Simulation summary

orthorhombic InCu2Ag (Ama2)
functional: hybrid DFT (HSE06)
remark: doubtful: it includes the strain energy of another functional's geometry
enthalpy of formation: -0.01 eV per atom

cubic W (Pm-3n)
functional: PET-OMAD-S (machine-learned potential)
longitudinal sound speed in the polycrystalline material: 5.024 km s⁻¹
aggregate shear-wave velocity V_S: 2.640 km s⁻¹
elastic Debye temperature θ_D: 349.2 K
measured: W (Im-3m): Debye temperature 315 K (average value); W (Pm-3n): longitudinal speed of sound 4.907 km/s (film, picosecond ultrasonics); W (bcc, Im-3m): transverse speed of sound 2870 m/s

BaSrBiF (P4/nmm), on the lattice of BaCaBiF
functional: DFT-LDA
theoretical energy gap: 0.52 eV

α-GeS
functional: optB88-vdW
atomic volume: 22.1 Å³/atom
measured: volume 20.48 Å³/atom (diffraction)

CsCl-type AgLa (Pm-3m)
functional: WC
atomic volume: 26.4 Å³/atom
measured: volume 26.58 Å³/atom (diffraction)

KGeP (P63mc)
functional: DFT (r2SCAN)
harmonic mean of the directional hole effective masses: 0.400 mₑ

hexagonal IrTiAs (P-62m)
functional: PET-OMat-S (machine-learned potential)
atomic volume: 15.6 Å³/atom

trigonal Pb2AlLaMg (P3m1)
functional: hybrid DFT (HSE06)
enthalpy of formation: -0.35 eV per atom

monoclinic SnGeSe4 (C2), uniaxial strain ε = -2% along [100]
functional: hybrid DFT (HSE06)
atomic volume: 30.7 Å³/atom

orthorhombic AlZr2SiGe (Imm2)
functional: hybrid DFT (HSE06)
lowest optical phonon frequency at Γ (imaginary shown as negative): 107.8 cm⁻¹

M-type TaLuO4, ε_biax = -2.4% in the (001) plane
functional: DFT (r2SCAN)
unit-cell parameter a: 6.751 Å
lattice parameter b: 10.57 Å
unit cell dimension c: 5.032 Å
ρ: 10.09 g/cm3
nearest-neighbor distance averaged over all atoms: 1.952 Å
minimum first-shell coordination distance d_min of O: 1.856 Å
measured: unstrained TaLuO4 (phase not stated): density 9.75 g/cm³

cubic AlCuRh2 (Fm-3m)
functional: hybrid DFT (HSE06)
theoretical energy gap: 0.00 eV